Computed values

Cs2CoFeS4 in Imm2 by r2SCAN+rVV10 => formation energy per atom -0.98 eV per atom
β-TeO3 by diffusion Monte Carlo on cohesion (with LDA's fixed nodes, against r2SCAN+rVV10) => cohesive energy correction ΔE_coh from diffusion quantum Monte Carlo -0.50 eV per atom
chalcostibite CuSbS2 by r2SCAN+rVV10 => theoretical smallest direct gap 1.04 eV; vs expt.: smallest direct gap 1.6 eV (300 K, optical absorption)
Cs2AgF4 in Cmce by DFT-r2SCAN => cell volume per atom 21.3 Å³ per atom; vs expt.: Cs2AgF4 (I4/mmm): volume 21.27 Å³/atom (diffraction)
As7 Li1 Rb2 in R3 by HSEsol => formation energy per atom -0.30 eV per atom
NaBO2 in R-3c, gap: HSE06, wavelength: 589, thickness: 500 by r2SCAN with independent particles and HSE06's gap, at long wavelengths => long-wavelength refractive index (IPA) 1.54, independent-particle birefringence Δn in the long-wavelength limit 0.097; vs expt.: refractive index 1.57 (at 589 nm, middle principal value)
H4 Ni4 Rh1 in I4/m by DFT-r2SCAN => density 8.78 g/cm³, formation energy with respect to competing phases 49 meV per atom, atomisation energy per atom 3.68 eV per atom, N(E_F) 0.79 per eV per atom
Na2TaSbO6 in Fm-3m by DFT-PBE => cell volume per atom 12.4 Å³ per atom
H7 La1 Ni2 in P6/mmm by DFT-r2SCAN => formation energy per atom -0.28 eV per atom
H1 N3 O1 Si3 in P21 by DFT-r2SCAN => density 2.53 g/cm³, formation energy with respect to competing phases 12 meV per atom, atomisation energy per atom 5.61 eV per atom
Mg5GeSb2 in R-3m by DFT-r2SCAN => theoretical band gap 0.54 eV
Ac1 O6 Sr1 Tc1 V1 in P21/m by DFT-r2SCAN => largest atom-resolved magnetic moment 1.45 Bohr magnetons, magnetic polarization J 0.09 T, energetic preference for ferromagnetism over the lowest-lying alternative ordering -247 meV per magnetic atom
Y3CdN in Pm-3m by DFT-r2SCAN => B_0 86 GPa
Ni2 O6 Te1 in P312 by r2SCAN+U => cell volume per atom 10.3 Å³ per atom
TlGaAlF7 in C2/m by DFT-HSE06 => theoretical band gap 5.67 eV
ordered Mg0.5Cd0.5MnO2 in Cmmm by PBE+U => density 5.59 g/cm³